First-principles data

DFT (r2SCAN) gives Pd8In intermetallic in I4/mmm a volumetric mass density of 11.61 g cm⁻³, a formation energy ΔE_cp relative to the most competing phases of -1 meV per atom, a cohesive energy of 4.14 eV atom⁻¹ and a N(E_F) of 1.20 per eV per atom.
DFT (r2SCAN) predicts that the titanium cadmium carbide Ti2CdC in P63/mmc has a K_0 of 124 GPa.
DFT (r2SCAN) predicts that Ra8Sb4O17 in Cm has a magnetic moment per atom of 0.00 μB/atom.
DFT (r2SCAN) gives AgAsTeO6 in P-31c a magnetic moment per atom of 0.00 μB/atom.
DFT (r2SCAN) predicts that the titanium tantalum boride TiTa2B4 in Immm has a magnetic moment per atom of 0.00 μB/atom.
vdW-DF-cx gives InAsTe3 in P21/m a magnetic moment per atom of 0.00 μB/atom.
DFT (r2SCAN) gives the (110) face of YAu3Ga2 intermetallic in Pnma a work function Φ of 4.17 eV.
HSE06 fit to orders, Monte Carlo gives the magnesium manganese telluride MgMnTe2 in P-4m2 (transition: Néel) a Néel temperature T_N from a fit to HSE06 energies of magnetic orderings of 112 K.
In the lab, GaCuSe2 (I-42d) shows a volume of 21.76 Å³/atom (293 K, diffraction). hybrid DFT (HSE06) gives chalcopyrite GaCuSe2 a mean atomic volume of 22.2 Å^3/atom.
DFT (r2SCAN) predicts that Fe3Co4Al intermetallic in P4/mmm has a largest atomic magnetic moment of 3.07 μ_B, a saturation magnetization of 1.90 T, an absolute spin polarisation at the Fermi level of 74 % and an energy of the lowest non-ferromagnetic order relative to the ferromagnetic state of 250 meV per magnetic atom.
As measured, Mo2FeB2 (P4/mbm) has a volume of 10.60 Å³/atom (diffraction). DFT (r2SCAN) gives the molybdenum iron boride Mo2FeB2 in P4/mbm a mean atomic volume of 10.5 Å^3/atom.
DFT (r2SCAN) gives chalcopyrite CuBSe2 (remark: the crystal is unstable) a ΔE for loss of solid elemental Se of -0.13 eV per Se atom.